Simulation summary

[hybrid DFT (HSE06)] (010) Y2Rh2In surface (space group Immm), 8.7 Å thick film: work function = 3.59 eV
[DFT (r2SCAN)] ScPd5Te (space group P4/mmm): lattice constant a = 4.062 Å, lattice constant c = 7.396 Å
[DFT (LDA)] Mo3VSeTe7 (space group P3m1), neutral missing molybdenum atom (site 2 of 3), 36-atom supercell (remark: doubtful: the moment doesn't fit the electron count, so bands are partly filled on this k-mesh): net spin moment of the cell = 2.291 μB, largest spin moment on one atom = 1.129 μB
[sX-LDA] TlHF2, (100) film, about 9 Å thick (on the ordered crystal's own axes): electron affinity = 3.26 eV
[hybrid DFT (HSE06)] (100) ordered Na0.8Li0.2I surface (space group Immm), 6.7 Å thick film: theoretical smallest direct gap = 3.927 eV
[HSEsol] MgAgBi (space group F-43m), (110) surface, 7.0 Å film (remark: doubtful): density of states within about 0.2 eV of the Fermi level = 0.121 states/eV per atom
[hybrid DFT (HSE06)] Cd4HgZnSe6 (space group P3m1): theoretical widest gap near the Fermi level = 1.055 eV, theoretical gap between filled and empty levels = 1.055 eV
[DFT (PBEsol)] TaNbCN (space group R-3m): density of states within about 0.4 eV of the Fermi level = 0.330 states/eV per atom
[MACE-MPA-0 (machine-learned potential)] Cd4HgS3Te2 (space group Cm), antimony substituting for tellurium (site 1 of 2), on 1 of 6 sublattice sites: substitution energy = 1.36 eV
[DFT (r2SCAN)] Ta2Cr (space group I4/mmm): lattice constant a = 3.123 Å, lattice constant c = 9.728 Å, density = 14.48 g/cm³, mean distance to the nearest neighbour = 2.670 Å, shortest distance between two atoms = 2.670 Å
[DFT (LDA)] Sr2TiRuO6 (space group Fm-3m), neutral missing ruthenium atom, 40-atom supercell: density of states within about 0.4 eV of the Fermi level = 0.431 states/eV per atom, spin polarisation near the Fermi level = 15.06 %, net spin moment of the cell = 4.211 μB, largest spin moment on one atom = 0.826 μB
[DFT (r2SCAN)] Nb4CuNiAl6 (space group P2/m): density = 6.079 g/cm³, mean distance to the nearest neighbour = 2.591 Å, mean distance from Cu to its 6 nearest neighbours = 2.489 Å, mean distance from Ni to its 6 nearest neighbours = 2.445 Å
[DFT (r2SCAN)] (10-11) La2AuAl6Ge4 surface (space group R-3m), 11.0 Å thick film (remark: doubtful): density of states within about 0.2 eV of the Fermi level = 0.336 states/eV per atom
[hybrid DFT (HSE06)] FeMn2CoNi8 (space group P-31m): magnetic moment = 1.65 μB per atom
[r²SCAN+rVV10] SnTe2 (space group P63mc): lattice constant a = 4.150 Å, lattice constant c = 12.79 Å
[SCAN+rVV10] LiCuAlGaSe4 (space group I-4): formation energy = -0.85 eV per atom
[DFT (r2SCAN)] Heusler MnCo2Si (space group Fm-3m), As substituting for Mn, 1 in 8: lattice constant a = 5.601 Å, mean distance from the doped site to its 8 nearest neighbours = 2.379 Å, change in volume per atom = 0.915 %
[DFT (r2SCAN)] BaSr2FeSn2O9 (space group P-3m1) (remark: doubtful: the cell and its end members may not have kept one structure): energy of mixing from Sr3FeSn2O9 and Ba3FeSn2O9 in the P-3m1 structure = 1.715 meV/atom
[r²SCAN-L] Ag10AlCd (space group C2/m): density of states within about 0.4 eV of the Fermi level = 0.279 states/eV per atom
[DFT (PBEsol)] CaCu2As2 (space group P-3m1) (remark: without LO-TO splitting): highest zone-center phonon = 223 cm⁻¹
[hybrid DFT (HSE06)] Sc12Al4PO23 (space group P1): theoretical widest gap near the Fermi level = 2.223 eV, theoretical gap between filled and empty levels = 1.626 eV, largest spin moment on one atom = 0.458 μB
[SevenNet-0 (machine-learned potential)] Na3InP2O8 (space group C2/m), neutral missing oxygen atom (site 1 of 3), 42-atom supercell, elemental reference states: formation energy = 4.61 eV
[DFT (PBEsol)] CaMgSi (space group P4/nmm): volume = 22.8 Å³ per atom; vs expt.: CaMgSi (Pnma): volume = 22.93 Å³/atom (296 K, diffraction)
[SevenNet-l3i5 (machine-learned potential)] LaAuO3 (space group P21/m): formation energy = -1.88 eV per atom
[TM] Au2Ag8In (space group C2/m) (remark: doubtful: it includes the strain energy of another functional's geometry): formation energy = -0.05 eV per atom
[PBEsol+SOC] RbGd2CuS4 (space group Cmcm), lutetium substituting for gadolinium, 12.5% Lu substitution (remark: doubtful): net spin moment of the cell = 48.67 μB, largest spin moment on one atom = 6.714 μB, largest orbital moment on one atom, in size = 0.045 μB
[DFT (PBEsol)] MgY2Sc (space group P4/mmm): elastic Debye temperature = 247.5 K
[DFT (PBEsol)] ScAlO3, (010) film, thickness ≈ 8 Å, indices referred to the ordered cell, In substituted for the outermost Sc: theoretical smallest direct gap = 1.719 eV
[DFT (PBEsol)] Nd2CN2O2 (space group P-3m1): volume = 15.0 Å³ per atom
[r²SCAN+SOC] (100) SrCa2Pd2 surface (space group P4/mbm), 11.8 Å thick film: work function = 2.94 eV
[PET-OMat-S (machine-learned potential)] LaY3Ag2 (space group P4/mmm), calcium substituting for yttrium (8-fold site), on 1 of 12 sublattice sites: substitution energy = 0.04 eV
[DFT (PBEsol)] CsCeCdSe3 (space group Cmcm), iodine substituting for selenium (4-fold site), on 1 of 18 sublattice sites (remark: doubtful: the moment doesn't fit the electron count, so bands are partly filled on this k-mesh): net spin moment of the cell = 6.75 μB, largest spin moment on one atom = 1.062 μB